Calculated properties

compound & symmetry & case & functional & result & observed \\
\hline
CuAu-ordered CuAlSe2 & - & temperature: 300, carriers: holes, doping: 19 & r2SCAN's bands with HSE06's correction to the gap (with spin-orbit coupling) & theoretical band gap with spin-orbit coupling 1.87 eV & CuAlSe2 (chalcopyrite, I-42d): band gap = 2.67 eV (298 K) \\
Cu3N & Pm-3m & - & r2SCAN's bands with HSE06's correction to the gap (with spin-orbit coupling) & theoretical band gap with spin-orbit coupling 0.79 eV & optical gap = 1.92 eV (anti-ReO3, UV-vis absorption) \\
ZnGa2P4 & P2_1 & temperature: 300, bands: hse06, carriers: holes, doping: 19 & derived from HSE06 and from r2SCAN's bands fitted to HSE06's (with spin-orbit coupling) & theoretical band gap with spin-orbit coupling 2.06 eV & - \\
YAgTe2 & P-3m1 & temperature: 300, carriers: holes, doping: 19 & r2SCAN's bands with HSE06's correction to the gap (with spin-orbit coupling) & theoretical band gap with spin-orbit coupling 0.93 eV & - \\
alpha-Si3N4 & - & temperature: 300, bands: hse06, carriers: electrons, doping: 19 & derived from HSE06 and from r2SCAN's bands fitted to HSE06's (with spin-orbit coupling) & theoretical band gap with spin-orbit coupling 6.14 eV & optical gap = 5.6 eV (powder, diffuse reflectance edge) \\
CuGaSeS & I2_12_12_1 & - & derived from HSE06 and from r2SCAN's bands fitted to HSE06's (with spin-orbit coupling) & theoretical band gap with spin-orbit coupling 1.72 eV & CuGaSeS (I-42d): optical gap = 1.92 eV (absorption) \\
KGaSbH & Pmn21 & temperature: 300, bands: hse06, carriers: electrons, doping: 19 & derived from HSE06 and from r2SCAN's bands fitted to HSE06's (with spin-orbit coupling) & theoretical band gap with spin-orbit coupling 1.53 eV & - \\
SrCu2O2 & I4_1/amd & temperature: 300, bands: hse06, carriers: holes, doping: 19 & derived from HSE06 and from r2SCAN's bands fitted to HSE06's (with spin-orbit coupling) & theoretical band gap with spin-orbit coupling 3.13 eV & band gap = 3.3 eV (tetragonal, direct) \\
Ga2Al4O9 & C2/c & temperature: 300, bands: hse06, carriers: holes, doping: 19 & derived from HSE06 and from r2SCAN's bands fitted to HSE06's (with spin-orbit coupling) & theoretical band gap with spin-orbit coupling 6.40 eV & - \\
calcite-type InBO3 & - & temperature: 300, carriers: electrons, doping: 19 & r2SCAN's bands with HSE06's correction to the gap (with spin-orbit coupling) & theoretical band gap with spin-orbit coupling 4.70 eV & band gap = 5.4 eV (powder) \\
Be2SiO4 & R-3 & temperature: 300, bands: hse06, carriers: holes, doping: 19 & derived from HSE06 and from r2SCAN's bands fitted to HSE06's (with spin-orbit coupling) & theoretical band gap with spin-orbit coupling 7.89 eV & band gap = 8.5 eV (single crystal, 300 K, estimate from VUV reflection and luminescence excitation spectra) \\
AuGaO3 & Pmma & gap: HSE06, wavelength: 589, thickness: 500 & HSE06, changed by as much as spin-orbit coupling changes PBE's & theoretical band gap with spin-orbit coupling 2.73 eV & - \\
KPt3(CN)7 & Ama2 & - & DFT-HSE06 & theoretical band gap with spin-orbit coupling 2.14 eV & - \\
LuSI & Pmmn & temperature: 300, carriers: holes, doping: 19 & r2SCAN's bands with HSE06's correction to the gap (with spin-orbit coupling) & theoretical band gap with spin-orbit coupling 3.14 eV & - \\
Sr2AgPI2 & P6_3/mmc & gap: HSE06, wavelength: 589, thickness: 500 & HSE06 (with r2SCAN's spin-orbit coupling added) & theoretical band gap with spin-orbit coupling 1.69 eV; theoretical excess of the least direct gap over the band gap with spin-orbit coupling 0.00 eV & - \\
LiSb(CO3)2 & R-3 & gap: HSE06, wavelength: 589, thickness: 500 & HSE06 (with r2SCAN's spin-orbit coupling added) & theoretical band gap with spin-orbit coupling 4.35 eV; theoretical excess of the least direct gap over the band gap with spin-orbit coupling 0.13 eV & - \\
Cs2TlBiBr6 & P2_1/c & temperature: 300, bands: hse06, carriers: holes, doping: 19 & derived from HSE06 and from r2SCAN's bands fitted to HSE06's (with spin-orbit coupling) & theoretical band gap with spin-orbit coupling 1.45 eV & - \\
AgAu3O6 & I4_1/a & - & DFT-HSE06 & theoretical band gap with spin-orbit coupling 0.56 eV & - \\
Ba2Mg2GeN4 & Ibam & temperature: 300, bands: hse06, carriers: electrons, doping: 19 & derived from HSE06 and from r2SCAN's bands fitted to HSE06's (with spin-orbit coupling) & theoretical band gap with spin-orbit coupling 2.90 eV & - \\
CuSiPS & Pca2_1 & temperature: 300, bands: hse06, carriers: holes, doping: 19 & derived from HSE06 and from r2SCAN's bands fitted to HSE06's (with spin-orbit coupling) & theoretical band gap with spin-orbit coupling 1.86 eV & - \\
rhombohedral CsGeCl3 & R3m & temperature: 300, carriers: holes, doping: 18 & r2SCAN's bands with HSE06's correction to the gap (with spin-orbit coupling) & theoretical band gap with spin-orbit coupling 2.34 eV & - \\
LiI & P4/nmm & temperature: 300, bands: hse06, carriers: holes, doping: 19 & derived from HSE06+D3 and from r2SCAN's bands fitted to HSE06's (with spin-orbit coupling) & theoretical band gap with spin-orbit coupling 4.58 eV & LiI (Fm-3m): band gap = 5.9 eV \\
PbCO3 & R3m & gap: HSE06, wavelength: 589, thickness: 500 & HSE06, changed by as much as spin-orbit coupling changes PBE's & theoretical band gap with spin-orbit coupling 4.58 eV & PbCO3 (Pnma): band gap = 4.4 eV \\
Na2TiWO6 & R3 & - & DFT-HSE06 & theoretical band gap with spin-orbit coupling 5.29 eV; energy above competing phases 10 meV/atom & - \\